Computed values

Ta6Cr5Mn (001) surface (Immm, no. 71), 6.5 Å thick film | r²SCAN+SOC | theoretical VBM–CBM gap: 0.00 eV
VMo3 (010) surface (Immm, no. 71), 10.9 Å thick film | HSE12s | theoretical VBM–CBM gap: 0.00 eV
CaAuAl2 (Cmcm, no. 63) | HSEsol | theoretical VBM–CBM gap: 0.00 eV
ZrRhGa (10-10) surface (P-62m, no. 189), 18.7 Å thick film | HSE12s | theoretical VBM–CBM gap: 0.00 eV
K2NaIrH6 (110) surface (Fm-3m, no. 225), 8.5 Å thick film | hybrid DFT (HSE06) | theoretical VBM–CBM gap: 3.01 eV
HfPdAu2 (001) surface (Pmmn, no. 59), 15.0 Å thick film | HISS | theoretical VBM–CBM gap: 0.00 eV
Ag2SnSTe2 (100) surface (Cmc2_1, no. 36), 19.9 Å thick film | hybrid DFT (HSE06) | theoretical VBM–CBM gap: 0.92 eV
CaRhP (001) surface (P2_13, no. 198), 6.1 Å thick film | hybrid DFT (HSE06) | theoretical VBM–CBM gap: 0.00 eV
η-Mn3N2 (110) surface, 4.0 Å thick film | HSEsol (remark: not the ground state) | theoretical VBM–CBM gap: 0.00 eV
ordered GaP0.8As0.2 (100) surface (I-4m2, no. 119), 3.9 Å thick film | hybrid DFT (HSE06) | theoretical VBM–CBM gap: 2.49 eV; vs experiment: bulk GaP0.8As0.2 (alloy, F-43m): band gap 2.06 eV (polycrystal, indirect, photovoltaic and luminescence)
Zr3Mn3Ge2Si (10-10) surface (P-62m, no. 189), 11.3 Å thick film | PBEsol+DMFT | theoretical VBM–CBM gap: 0.00 eV
Y4Al2O (I4/mmm, no. 139) | DFT (r2SCAN) | theoretical VBM–CBM gap: 0.00 eV
BaLaAu4, thin (11-20)-oriented layer, ~7 Å thick, indexed on the ordered crystal's axes | TM | theoretical VBM–CBM gap: 0.00 eV
beta-Ta2N (10-11) surface, 10.0 Å thick film | hybrid DFT (HSE06) | theoretical VBM–CBM gap: 0.00 eV; vs experiment: bulk Ta2N (phase not stated): band gap 0 eV (metallic, no gap)
Ca3InN3 (001) surface (Cmcm, no. 63), 12.5 Å thick film | HISS | theoretical VBM–CBM gap: 1.52 eV
Ag8In3 (100) surface (C2/m, no. 12), 9.0 Å thick film | DFT (PBEsol) | theoretical VBM–CBM gap: 0.00 eV
cubic pyrochlore Pb2Ta2O7 | hybrid DFT (HSE06) | theoretical VBM–CBM gap: 2.54 eV
In2Sn5 (100) surface (Immm, no. 71), 8.5 Å thick film | hybrid DFT (HSE06) | theoretical VBM–CBM gap: 0.00 eV
TiAgIn (100) surface (C2/m, no. 12), 14.3 Å thick film | hybrid DFT (HSE06) | theoretical VBM–CBM gap: 0.00 eV
AgCu (001) surface (P4/nmm, no. 129), 14.0 Å thick film | HISS | theoretical VBM–CBM gap: 0.00 eV
CaIr2B2 (Fddd), (010) surface, 6.9 Å film | rMS-RPBEl | theoretical VBM–CBM gap: 0.00 eV
WFe5Al4 (P4/mmm, no. 123) | DFT (r2SCAN) (remark: doubtful: it relaxed to a cell whose proportions differ from the given one's by over 8%) | theoretical VBM–CBM gap: 0.00 eV
TiTa2Mo6 (10-10) surface (P-31m, no. 162), 13.3 Å thick film | HSE12s | theoretical VBM–CBM gap: 0.00 eV
ScPd5Ag2, (100) film, about 8 Å thick ({110} on the underlying tetragonal axes), with Au for the outermost Ag | HSE12 | theoretical VBM–CBM gap: 0.00 eV
Ba4CaZn, thin (101)-oriented layer, approximately 8 Å thick, indexed in the ordered unit cell, with La on the outermost Ba sites | DFT (PBEsol) | theoretical VBM–CBM gap: 0.00 eV
Rb2CrCl4 (100) surface (I4/mmm, no. 139), 7.4 Å thick film | r²SCAN+rVV10 | theoretical VBM–CBM gap: 0.23 eV
wurtzite MnSe (10-10) surface, 14.3 Å thick film | hybrid DFT (HSE06) (remark: not the ground state) | theoretical VBM–CBM gap: 1.91 eV; vs experiment: MnSe (P63mc): band gap 3.5 eV (nanostructure, optical gap)
ordered Ba2.5Sr0.5TaN3 (Amm2, no. 38) | evGW@r²SCAN | theoretical VBM–CBM gap: 1.39 eV
CaRuCoAs2 (100) surface (I-4m2, no. 119), 5.9 Å thick film | hybrid DFT (HSE06) | theoretical VBM–CBM gap: 0.00 eV
PtCo4Ni3 (Pmm2, no. 25) | PBEsol+DMFT | theoretical VBM–CBM gap: 0.00 eV
FrNa2AsS4 (I-42m), (100) surface, 3.6 Å film | SCAN+rVV10 | theoretical VBM–CBM gap: 2.46 eV
Ni2Cu3Al3 (10-10) surface (P-62m, no. 189), 11.2 Å thick film | DFT (r2SCAN) | theoretical VBM–CBM gap: 0.00 eV